Computed values

HSE06 run on Cs2SnGeI6 in P4/m, -3% uniaxial strain along [001] finished: calculated lowest direct band-gap energy E_dir = 0.913 eV; vs lab value: Cs2SnGeI6 (alloy, R3m): band gap 1.5 eV (film, optical absorption)
PBE run on In2Al2S5O in C2, #5, uniaxial strain ∥ [100]: +2%, transverse dimensions constant finished: calculated lowest direct band-gap energy E_dir = 0.650 eV
HSE06@PBE run on GeSi3 in Cm, #8, ε_biax = -2% in the (001) plane finished: calculated lowest direct band-gap energy E_dir = 1.096 eV
HSE06@PBE run on TlBiI4 in Cmmm, #65 finished: calculated lowest direct band-gap energy E_dir = 1.462 eV
HSE06@PBE run on TaNbSe5 in Cm, #8 finished: calculated lowest direct band-gap energy E_dir = 1.315 eV
GW (G0W0 from PBE) run on 2H-AlN, uniaxial strain ε = -1.5% along [11-20] finished: calculated lowest direct band-gap energy E_dir = 5.753 eV; vs lab value: unstrained AlN (wurtzite, P63mc): band gap 6.2 eV (298 K)
MS2 run on AlBN2 in P3m1 finished: calculated lowest direct band-gap energy E_dir = 5.303 eV
rVV10 run on Ge2SnMgO4 in P4mm, #99, external pressure of 3 GPa finished: calculated lowest direct band-gap energy E_dir = 1.980 eV
HSE06@PBE run on defect chalcopyrite ZnGa2Se4, ε_biax = +1% in the (001) plane finished: calculated lowest direct band-gap energy E_dir = 2.184 eV; vs lab value: unstrained ZnGa2Se4 (defect chalcopyrite, I-4): band gap 2.2 eV (298 K, approximate)
HSE06 run on HfZr2TiO8 in Cm, #8, external pressure of 12 GPa finished: calculated lowest direct band-gap energy E_dir = 4.787 eV
HSE06@PBE run on SrZnF4 in Cmc2_1, #36 finished: calculated lowest direct band-gap energy E_dir = 7.180 eV
r2SCAN run on ScInGa2Al2N6 in Cm finished: calculated lowest direct band-gap energy E_dir = 2.569 eV
PBE run on Ca2In2O5 in C2/c, #15 finished: calculated lowest direct band-gap energy E_dir = 1.141 eV
HSE06@PBE run on Ba2SrSn3O9 in P4/mmm, #123, +3% equibiaxial strain in (001), other strain components zero finished: calculated lowest direct band-gap energy E_dir = 2.559 eV
LDA run on ZnSn3O4 in P4mm, #99 finished: calculated lowest direct band-gap energy E_dir = 1.621 eV
HSEsol run on HfZrSe4, two-dimensional crystal, +1.2% in-plane uniaxial strain perpendicular to the shortest lattice vector finished: calculated lowest direct band-gap energy E_dir = 1.070 eV
LDA run on HfSi3C4 in P3m1, #156 finished: calculated lowest direct band-gap energy E_dir = 0.877 eV
PBEsol0 run on Ba2SnTiO6 in P4/mmm, #123, uniaxial strain ε = +1% along [100] finished: calculated lowest direct band-gap energy E_dir = 4.202 eV
revTPSS run on Mg3Zn5S8 in Pm, #6, ε_biax = +1% in the (100) plane finished: calculated lowest direct band-gap energy E_dir = 2.479 eV
GW (G0W0 from PBE) run on HfZrS2Se2 in Cm, #8, uniaxial strain ε = +0.75% along [001] finished: calculated lowest direct band-gap energy E_dir = 1.206 eV
PBE+D3(BJ) run on Cd4S3Se in Cm, #8, -4.5% equibiaxial strain in (001), other strain components zero finished: calculated lowest direct band-gap energy E_dir = 1.004 eV
r2SCAN run on Mn2Sb2Te5 in P-3m1, spins alternating (10-11) planes finished: calculated lowest direct band-gap energy E_dir = 0.645 eV
r2SCAN run on YGaAlN3 in P3m1, #156, same cell size and shape as InGaAlN3 finished: calculated lowest direct band-gap energy E_dir = 2.546 eV
PBE run on Tl2Al2SO3 in R-3m finished: calculated lowest direct band-gap energy E_dir = 1.885 eV